Calculated properties

crystal & space group & system & theory & remark & result & observed \\
\hline
AsIn$_3$P$_2$ & Cc & +0.5% uniaxial strain along [001] & GFN1-xTB (tight binding) & - & strain energy 0.126 meV atom⁻¹; uniaxial tensile stress (negative in compression) 0.302 GPa & - \\
ScGaN2 & P3m1 & - & LDA & - & ⟨ε$_∞$⟩ 6.605 & - \\
F$_4$H$_3$K & R-3c & +4.5% uniaxial strain along [1-100] & PBE & - & calculated minimum direct band gap 7.290 eV & - \\
Ti2NbCN2 & Amm2 & - & PET-OMAD-S (machine-learned potential) & - & mean atomic volume 9.9 Å³/atom & - \\
Co$_3$Fe$_4$Ni & Cmmm & +0.75% uniaxial strain along [010] & SevenNet-0 (machine-learned potential) & doubtful: it relaxed to a cell whose proportions differ from the given one's by over 8% & uniaxial tensile stress (negative in compression) -0.232 GPa & - \\
MoN$_2$Zr & P-6m2 & at 10 GPa & PBEsol & - & relative change in volume ΔV/V$_0$ -3.027 % & - \\
La2Ru3Pt3B4 & P6/mmm & - & optB88-vdW & doubtful: it includes the strain energy of another functional's geometry & E$_f$ -0.49 eV per atom & - \\
scheelite-type INaO$_4$ & - & - & PBEsol & - & min. optical phonon freq. at Γ (imag. as negative) 86.36 1/cm & - \\
KMn$_4$NaO$_9$ & C2/m & - & r2SCAN & - & maximum spin magnetic moment on a single atom 2.970 μB & - \\
AlB5N3P3 & Amm2 & - & r2SCAN+D3(BJ) & - & E$_f$ -0.16 eV per atom & - \\
CoCu$_3$ & Pmm2 & - & PBEsol & - & total magnetic moment per atom 0.36 μB/atom & - \\
orthorhombic Ag$_8$Se$_6$Sn & - & +3% biaxial strain in the (001) plane & PET-MAD-S 1.6 (machine-learned potential) & - & strain energy 6.089 meV atom⁻¹; mean in-plane normal stress in the tension-positive convention 1.390 GPa & - \\
Ga$_3$GdO$_6$ & Cm & - & rSCAN & - & effective mass of electrons 0.29 m_0 & - \\
BaAlGeH & P3m1 & -0.75% uniaxial strain along [0001] & PBEsol & - & mean strain normal to the load axis 0.124 % & - \\
HfN$_3$TiZr & Imm2 & -3% biaxial strain in the (001) plane, other dimensions held & PBE & - & density of states within about 0.2 eV of the Fermi energy 0.368 states/eV per atom; strain energy 42.87 meV atom⁻¹; mean in-plane normal stress in the tension-positive convention -21.66 GPa & - \\
InBNAs & P3m1 & - & MACE-MPA-0 (machine-learned potential) & - & bulk modulus B$_0$ 73 GPa & - \\
CoPtRuSi$_6$ & Imm2 & - & AM05 & - & calculated band gap E$_g$ 0.00 eV & - \\
KLiMnO3 & Cmcm & - & r2SCAN & - & maximum spin magnetic moment on a single atom 2.690 μB & - \\
Ca$_3$O$_9$SnTi$_2$ & Amm2 & - & PBE0 & - & calculated band gap E$_g$ 4.79 eV & - \\
Ca$_2$O$_6$SnTi & P4/mmm & - & PBE & - & length of lattice vector a 3.981 Å; c lattice constant 7.929 Å; volumetric mass density 4.529 g/cm3; mean nearest-neighbour distance 2.116 Å & - \\
AlGa$_2$In$_3$P$_6$ & Cm & - & r2SCAN & - & direction-averaged hole mass m$_h$ (harmonic mean) 0.280 m_0 & - \\
Br$_2$Cr & P-1 & - & rev-vdW-DF2 & - & total magnetic moment per atom 0.00 μB/atom & - \\
Ag$_3$Au & Cmmm & +1.5% uniaxial strain along [001] & PET-OMat-S (machine-learned potential) & - & strain energy 0.501 meV atom⁻¹; uniaxial tensile stress (negative in compression) 0.610 GPa & - \\
AlN$_2$Sc & P4/mmm & +1% biaxial strain in the (001) plane & PBE & - & strain energy 2.470 meV atom⁻¹; mean in-plane normal stress in the tension-positive convention 3.943 GPa & - \\
In2GaAl3N6 & P3m1 & at 2.5 GPa & PBE & - & length of lattice vector a 3.264 Å; c lattice constant 16.08 Å; volumetric mass density 5.199 g/cm3; mean nearest-neighbour distance 1.940 Å; shortest Ga–X distance (X in the first shell) 1.936 Å; longest Ga bond length in the first coordination shell 1.988 Å & - \\
BiLi$_2$O$_6$V & R3 & - & MACE-MPA-0 (machine-learned potential) & without LO-TO splitting & maximum zone-center phonon frequency (no LO-TO splitting) 713 1/cm & - \\
zinc-blende ClCu & F-43m & -1% uniaxial strain along [001] & HSE06 & - & calculated minimum direct band gap 2.435 eV & unstrained ClCu (F-43m): band gap = 3.3 eV (at the zone centre) \\
Ca$_2$H$_3$O$_6$P & P-62m & +3.6% uniaxial strain along [0001], other dimensions held & PBE0@PBE & - & calculated band gap E$_g$ 4.26 eV & - \\
AlCrN$_2$W$_2$ & P4mm & - & PBEsol & - & density of states within about 0.2 eV of the Fermi energy 0.594 states/eV per atom & - \\
HfMoN$_2$ & P-6 & - & PBE & - & E$_f$ -1.10 eV per atom & - \\
AsNbPTa & Cm & - & PBE & - & E$_f$ -0.80 eV per atom & - \\
hcp Pd & - & - & PBEsol & - & mean atomic volume 14.6 Å³/atom & Pd (Fm-3m): volume = 14.75 Å³/atom (diffraction) \\